Computed values

Crystal, Space group, System, Functional, Calculated energy gap [eV], measured
NiAs-type MgSe, P63/mmc, -, r2SCAN0, 4.50, "MgSe (zinc blende, F-43m): band gap 4.05 eV (300 K)"
tetragonal HfO2 (hafnium oxide), P42/nmc, -3.6% isotropic strain within the (001) plane, SCAN, 5.17, unstrained HfO2 (phase not stated): band gap 6.0 eV
triclinic Ta8ZrNb, P-1, -, LDA, 0.00, -
cubic Ca2AgSi, Fm-3m, -, LDA, 0.00, -
hexagonal Ti2AuNiAl2, P-6m2, -, PBEsol, 0.00, -
Ga5P4Sb, I-4m2, on the lattice of In5P4Sb, r2SCAN, 0.00, -
orthorhombic nickel germanide, Pnma, -2% axial strain in the [001] direction, r2SCAN, 0.00, -
trigonal InB2P2Sb, P3m1, -, sX-LDA, 0.00, -
orthorhombic Bi2OS2, Cmc21, -, PBEsol, 1.34, "Bi2OS2 (tetragonal layered, CeOBiS2 type, P4/nmm): band gap 0.99 eV (powder, diffuse reflectance)"
tetragonal Ta5W, P4/mmm, -, r2SCAN+rVV10, 0.00, -
trigonal PtPd2, P-3m1, +3% isotropic strain within the (0001) plane, HSE12s, 0.00, -
monoclinic CoPtSe4, P2/m, -, LDA, 0.00, -
orthorhombic CdZn2S2Se, Cmc21, -, r2SCAN, 2.01, -
monoclinic SnSbAs2, Cm, -, HSE06, 0.00, -
Zn4SSe2Te, Pmm2, -, HISS, 2.48, -
hexagonal Ti6AgGe, P-6m2, using the Ti6AgSn cell parameters, PBEsol, 0.00, -
vacancy-ordered double perovskite cesium zirconium bromide, -, using the Rb2ZrBr6 cell parameters, LDA, 2.61, "Cs2ZrBr6 (Fm-3m): optical gap 3.76 eV (nanostructure, UV-visible absorption onset)"
tetragonal Ga4GeBi2Se, I-42m, -, MGGAC, 0.22, -
orthorhombic Ti5Ag, Cmmm, -, HSE06, 0.00, -
rhombohedral lanthanum aluminate, R-3c, "(0001)-plane biaxial strain: -4.5%, cell clamped out of plane", HISS, 5.71, "unstrained LaAlO3 (R-3c): band gap 5.6 eV (single crystal, optical measurement)"
monoclinic Mg5AsP7, Cm, -, WC, 0.34, -
hexagonal Ti3Mo3Ge2Si, P-62m, -, LAK, 0.00, -
ScPd2Ag, P4/mmm, -, HISS, 0.00, -
CuIr3, Cmmm, "+2.4% uniaxial strain along [100], other dimensions held", TASK, 0.00, -